Computed values

| Formula | Space group | System | Functional | Remark | Ionisation energy [eV] | experimental value |
|---|---|---|---|---|---|---|
| 3R-tungsten disulfide | R3m | two-dimensional structure, 1 layer thick | HSE06@PBE | - | 5.95 | WS2 (R3m): ionisation energy 5.74 eV (film, 1 layer) |
| gadolinium oxide (Gd2O3) | - | (0001) thin film, thickness ~12 Å, S replacing the outermost O atoms | GGA-PBEsol | - | 7.26 | - |
| Tl2O | R-3m | sheet, 2 layers | PBEsol+D3(BJ) | - | 4.63 | - |
| Ga1 In2 P3 | Imm2 | (010)-oriented surface, thickness t = 12.1 Å | GGA-PBEsol | - | 5.08 | - |
| BN | F-43m | (110) surface, 5.1 Å film | DFT-LDA | - | 6.72 | - |
| Bi1 Sb1 Te3 | P21/m | two-dimensional structure, 1 layer thick | PBE+D3(BJ) | - | 5.11 | - |
| Al3 As5 Ga2 | Cm | (11-20)-oriented surface, thickness t = 6.0 Å | DFT-LDA | - | 5.32 | - |
| 1T-hafnium diselenide | - | two-dimensional structure, N = 4 layers | MS2 | - | 5.69 | - |
| Ga2 Se1 Te1 | P63mc | two-dimensional structure, 1 layer thick | DFT-LDA | doubtful | 5.56 | - |
| rutile chromium dioxide | P42/mnm | (001)-oriented surface, thickness t = 5.8 Å | r²SCAN | - | 6.75 | - |
| B1 lead sulfide | - | (001)-oriented surface, thickness t = 14.8 Å | TPSS | - | 4.22 | PbS (Fm-3m): ionisation energy 5 eV (photoemission threshold) |
| Ag1 Bi2 Br1 S3 | P21/m | (010)-oriented surface, thickness t = 10.0 Å | rSCAN | - | 5.50 | - |
| S1 Se1 Sn1 | I41md | (110)-oriented surface, thickness t = 7.9 Å | DFT-LDA | - | 5.95 | - |
| marcasite-type osmium diphosphide | Pnnm | (010)-oriented surface, thickness t = 17.7 Å | r²SCAN | - | 5.65 | - |
| Hf1 S4 Sn1 | Imma | (110)-oriented surface, thickness t = 5.1 Å | HSE06@PBE | - | 6.62 | - |
| tetradymite-type Sb2SeTe2 | R-3m | sheet, 3 layers | r²SCAN | - | 4.66 | - |